HSE06+D3(BJ) gives C₁₈H₁₀F₂N₂O₄ in P2₁/c (P = 2 GPa) a theoretical smallest valence-to-conduction band gap at the same k-point of 0.181 eV.
HSE06 hybrid DFT gives the lanthanum lutetium tantalum oxide LaLu₂TaO₇ in Cmcm a theoretical smallest valence-to-conduction band gap at the same k-point of 5.341 eV.
r2SCAN0 gives CH₃Cl in Cmc2₁ (P = 1.5 GPa) a theoretical smallest valence-to-conduction band gap at the same k-point of 8.413 eV.
DFT (PBEsol) predicts that the cadmium zinc oxide CdZn₃O₄ in R-3m (+2% biaxial strain parallel to (0001)) has a theoretical smallest valence-to-conduction band gap at the same k-point of 0.247 eV. Measurements on CdZn3O4 (alloy, P63mc) find a band gap of 2.46 eV (film, near-band-edge luminescence).